Calculations on Hg2PtCu3 in P-3m1 with DFT (r2SCAN) yield an average volume per atom of 15.1 Å3/atom.

With r2SCAN+D3(BJ), we obtain for orthorhombic AgNCO in No. 63 a calculated energy gap of 2.31 eV. Experimentally, it has an optical gap of 4.0 eV (optical).

With DFT-PBEsol, we obtain for orthorhombic TaRhAl intermetallic in No. 74 (remark: without LO-TO splitting) a highest optical phonon frequency at Γ of 524 cm-1.

With MS-B86bl, we obtain for Ni7Ge in Fm-3m a magnetization M of 0.45 μ_B/atom.